## Al$_{2}$Cu$_{3}$Co$_{3}$ [R-3m]
PBEsol results
cell volume per atom: 11.4 Å³/atom

## CrW$_{2}$Ta$_{2}$Mn [C2/m]
PBEsol results
cell volume per atom: 15.1 Å³/atom

## AgNi [P4/mmm]
r²SCAN results
cell volume per atom: 13.8 Å³/atom

## CaF2-type CoSi$_{2}$, -1.5% uniaxial strain parallel to [110]
MACE-MPA-0 (machine-learned potential) results
cell volume per atom: 12.9 Å³/atom
experimental value: unstrained CoSi2 (Fm-3m): volume = 12.87 Å³/atom (diffraction)